PBEsol predicts that strontium cadmium arsenide (SrCd$_{2}$As$_{2}$) (space group P$\bar{3}$m1, #164) (uniaxially strained by -0.8% along [0001]) (remark: doubtful: the gap is so narrow that the bands may be inverted) has a hole mass (harmonic mean over directions) of 0.052 m_e.
BLYP gives zirconium vanadium germanide (Zr$_{2}$VGe$_{6}$) (space group C222, #21) a density of states within about 0.2 eV of the Fermi level of 0.460 states/eV per atom.
HSE06+BSE gives NaAlW2O8 (space group P-3m1) a binding energy of the lowest direct exciton of 2.376 eV, an energy of the lowest bright exciton of 4.033 eV, an onset of strong absorption (10 per μm) of 4.539 eV, a reflectance at 589 nm of 8.930 % and a refractive index at 589 nm of 1.852. Experimentally, NaAlW2O8 (orthorhombic) has a refractive index of 1.658 (at 589 nm, least principal value).
r2SCAN gives K3OsS4 (space group I4/mmm) an energy of formation of -0.69 eV/atom.
r2SCAN gives Ta5W (space group P-3m1) a volume of 17.7 Å³/atom.
MACE-MPA-0 (machine-learned potential) gives BeCdSnPbP4 (space group I-4) (remark: without LO-TO splitting) a top optical phonon of 525 cm-1.
TASK gives TiSeO (space group P3$_{1}$, #144) a calculated smallest direct gap of 1.959 eV.
r2SCAN gives Ba$_{4}$SbTe$_{2}$Br (space group I4/mmm, #139) a hole mass (harmonic mean over directions) of 0.420 m_e, a shear modulus (Hill average) of 16.41 GPa, a Young's modulus (Hill average) of 41.14 GPa, an elastic constant C11 of 70.97 GPa and an elastic constant C12 of 8.70 GPa.
PBEsol gives intermetallic Mn$_{2}$Co$_{3}$Ga (space group Cmmm, #65) a density of states within about 0.2 eV of the Fermi level of 0.489 states/eV per atom, a spin polarisation near the Fermi level of 77.69 % and a largest spin moment on one atom of 2.674 μB.
r2SCAN gives ordered MgS$_{0.5}$Se$_{0.25}$Te$_{0.25}$ (space group P$\bar{4}$m2, #115) a lattice constant a of 4.206 Å, a lattice constant c of 11.74 Å, a density of 2.943 g/cm³ and a mean distance to the nearest neighbour of 2.526 Å.
PBEsol+D3 gives C4Se6 (space group P21/c) (at 2 GPa) a calculated smallest direct gap of 1.050 eV.
SevenNet-0 (machine-learned potential) gives strontium scandium tantalum oxide (Sr$_{2}$ScTaO$_{6}$) (space group P4/mmm, #123) (remark: without LO-TO splitting) a top optical phonon of 772 cm-1.
PET-OMat-S (machine-learned potential) predicts that yttrium thallium selenide (YTlSe$_{2}$) (space group R$\bar{3}$m, #166) (fixed ScTlSe$_{2}$ cell) has a bulk modulus of 58 GPa.
r2SCAN predicts that intermetallic HgScAu (space group P$\bar{6}$2m, #189) has a density of states within about 0.2 eV of the Fermi level of 0.667 states/eV per atom.
rVV10 predicts that tantalum oxide (TaO$_{2}$) (space group Fmm2, #42) has a volume of 12.8 Å³/atom. Experimentally, TaO2 (I41/a) has a volume of 11.31 Å³/atom (diffraction).
r2SCAN+D3(BJ) gives CH6N3O4Re (space group P-1) (at 6 GPa) a longest distance from O to its first shell of neighbours of 2.103 Å and a change in volume of -15.71 %.
rVV10 gives C$_{8}$H$_{10}$N$_{2}$ (space group P2$_{1}$/c, #14) (at a pressure of 4 GPa) a hole mass (harmonic mean over directions) of 1.381 m_e.
AM05 predicts that intermetallic La$_{4}$Ag$_{2}$PbGa (space group R$\bar{3}$m, #166) (remark: doubtful: it includes the strain energy of another functional's geometry) has an energy of formation of -0.38 eV/atom.
HSE06 predicts that Ca$_{4}$Mg$_{2}$As$_{2}$BiSb (space group Cm, #8) (uniaxially strained by +0.5% along [001]) has a calculated smallest direct gap of 1.646 eV.
PBEsol predicts that FePtB2 (space group Amm2) (on the lattice of FeCoB2) has a density of states within about 0.2 eV of the Fermi level of 0.453 states/eV per atom, a mean Fermi velocity of 3.207 10⁵ m/s, a spin polarisation near the Fermi level of -19.25 % and a largest spin moment on one atom of 0.578 μB.
SevenNet-0 (machine-learned potential) gives AlPO4 (space group P6422) (-1% biaxial strain in the (0001) plane) a volume of 14.5 Å³/atom. Measurements on unstrained AlPO4 (P3121) find a volume of 12.89 Å³/atom (diffraction).
LDA predicts that bismuth sulfide (BiS$_{2}$) (space group C2/m, #12) has a calculated smallest direct gap of 0.972 eV.
LDA predicts that C$_{2}$H$_{4}$As$_{4}$ (space group Cc, #9) (remark: doubtful: it includes the strain energy of another functional's geometry) has an energy of formation of 0.11 eV/atom.
PBEsol gives nickel palladium germanide (Ni$_{5}$PdGe$_{3}$) (space group Amm2, #38) an energy of formation of -0.37 eV/atom.